DFT results

| formula | space group | case | expt. | functional | remark | result |
|---|---|---|---|---|---|---|
| CdSnSe₂ | P-6m2 | at 1.5 GPa | - | r²SCAN | - | N(E) within ~0.2 eV of EF 0.252 states/eV per atom |
| Sc₂O₃ | Pbcn | on the lattice of Y2O3 | unstrained Sc2O3 (Ia-3): band gap = 6.0 eV (approximate) | r²SCAN | - | computed bandgap energy 3.8 eV |
| Bi2GaInO6 | P-6m2 | - | - | SevenNet-0+D3(BJ) (machine-learned potential) | - | volume per atom 15 A^3/atom |
| InGaSSe | R3m | +1.6% biaxial strain in the (0001) plane, other dimensions held | - | PBE+D3(BJ) | - | mean nearest-neighbor separation 2.524 angstrom; shortest S–X distance (X in the first shell) 2.538 angstrom; distance from S to its farthest first-shell neighbor 2.538 angstrom |
| W₂GeSi₃ | Amm2 | -1.5% biaxial strain in the (001) plane | - | LDA | - | computed bandgap energy 0.0 eV |
| CaMn2Ga2 | I4/mmm | - | - | PBE | - | heat of formation -0.1 eV per atom |
| WMoTe₄ | P-6m2 | - | - | MACE-MPA-0 (machine-learned potential) | doubtful: it includes the strain energy of another functional's geometry | heat of formation -0.2 eV per atom |
| MgCdZn₈Se₁₀ | P3m1 | +3% biaxial strain in the (10-10) plane | - | PBEsol | - | harmonic average of the effective mass of holes over crystal directions 0.381 m0; elastic strain energy 13.08 meV atom⁻¹; average in-plane stress (tensile positive) 3.021 GPa |
| TiS2 | P-3m1 | -1.5% biaxial strain in the (0001) plane | unstrained TiS2 (P-3m1): volume = 19.14 Å³/atom (diffraction) | LDA | - | volume per atom 17 A^3/atom |
| SnGeSc2Sb2S8 | C222 | +4.5% biaxial strain in the (001) plane | - | PBEsol | - | volume per atom 23 A^3/atom |
| ZrGeSi₂O₈ | P3 | at 2 GPa | - | rigid-ion Morse (force field) | - | volume per atom 20 A^3/atom |
| HgMgSeTe | R3m | - | - | PBE | - | G_VRH 13.68 GPa; Young's modulus E in the Hill approximation 36.59 GPa; second-order elastic constant C11 62.95 GPa; second-order elastic constant C12 30.01 GPa; second-order elastic constant C13 23.45 GPa |
| TaSnS₃Se | - | atomically thin sheet | - | PW91 | - | N(E) within ~0.2 eV of EF 0.367 states/eV per atom |
| CuNi3 | Pm-3m | - | - | PBE | - | magnetic moment 0.4 μB/atom |
| Na₄SnO₄ | P-1 | - | - | PBE | - | crystallographic density Dx 3.255 g cm⁻³; mean nearest-neighbor separation 2.154 angstrom; lattice parameter along the a axis 5.950 angstrom; b-axis lattice constant 5.963 angstrom; lattice parameter c 8.970 angstrom; mean radius of the first coordination shell around the sodium site 2.459 angstrom |
| Sr₃Ni₂O₅ | Immm | -1.2% biaxial strain in the (100) plane | - | PBE | - | magnetic moment 0.1 μB/atom |
| GeSi2O6 | C2 | - | - | AM05 | doubtful | harmonic average of the effective mass of holes over crystal directions 3.464 m0 |
| Ti3CN2 | C2/m | - | - | BLYP | doubtful: it includes the strain energy of another functional's geometry | heat of formation -1.7 eV per atom |
| TaAs | I41md | -1.5% biaxial strain in the (001) plane | - | LDA | - | computed bandgap energy 0.0 eV |
| Cd₃SSeTe | P3m1 | on the lattice of Hg3SSeTe | - | SevenNet-0 (machine-learned potential) | - | second-order elastic constant C44 10.60 GPa; Poisson's ratio (Voigt–Reuss–Hill average) 0.347; longitudinal wave velocity of the polycrystalline aggregate 3.166 km/s; transverse sound velocity vt of the polycrystalline aggregate 1.533 km/s; Debye temperature from elastic constants 162.3 K |
| HgZnS2 | P3m1 | at 1 GPa | - | LDA | - | CBM effective mass 0.06 m0 |
| Hf2ZrTiO8 | Pmm2 | at 4.5 GPa | - | r²SCAN | - | harmonic average of the effective mass of holes over crystal directions 1.583 m0 |
| Si₂GeC | Cm | -1% uniaxial strain along [010] | - | PBEsol | - | volume per atom 15 A^3/atom |
| ZnSiN₂ | P-6m2 | at 6 GPa | - | LDA | - | volume per atom 11 A^3/atom |
| In3GaSb3As | Amm2 | - | - | vdW-DF-cx | - | computed bandgap energy 0.0 eV |
| Ag₂S | Cmcm | +3% uniaxial strain along [100] | unstrained Ag2S (acanthite, P21/c): density = 7.22 g/cm³ | PBEsol | - | lattice parameter along the a axis 4.791 angstrom; b-axis lattice constant 6.779 angstrom; lattice parameter c 7.066 angstrom; crystallographic density Dx 7.173 g cm⁻³; mean nearest-neighbor separation 2.431 angstrom; shortest Ag–X distance (X in the first shell) 2.392 angstrom |
| nickeline (NiAs) | - | at 2.5 GPa | - | PBE | - | N(E) within ~0.2 eV of EF 0.581 states/eV per atom; average Fermi velocity 5.372 10⁵ m/s; direction-averaged ωp 6.452 eV; ab-plane unscreened plasma frequency 6.410 eV; intraband plasma energy for polarisation parallel to the c axis 6.533 eV; product of resistivity and electron mean free path, averaged over directions 8.264 10⁻¹⁶ Ω m² |
| Ga2AlP2As | I-4m2 | on the lattice of In2AlP2As | - | PBEsol | - | mean nearest-neighbor separation 2.503 angstrom; average Ga-site bond length (4 nearest neighbors) 2.525 angstrom |
| LaPt5 | P6/mmm | +3.6% shear strain between [1-100] and [11-20] | - | PBE | - | elastic strain energy 4.789 meV atom⁻¹; σ_shear 2.262 GPa |
| WRuCuAl | Pmmm | at 7.5 GPa | - | PBE | - | N(E) within ~0.2 eV of EF 0.469 states/eV per atom; average Fermi velocity 5.101 10⁵ m/s |
| Al₂PAs | P3m1 | +3.6% biaxial strain in the (0001) plane | - | r2SCAN+D3(BJ) | - | elastic strain energy 31.60 meV atom⁻¹; average in-plane stress (tensile positive) 6.207 GPa |
| WHf₃O₈ | C2/m | on the lattice of WTi3O8 | - | SCAN | - | N(E) within ~0.4 eV of EF 0.404 states/eV per atom |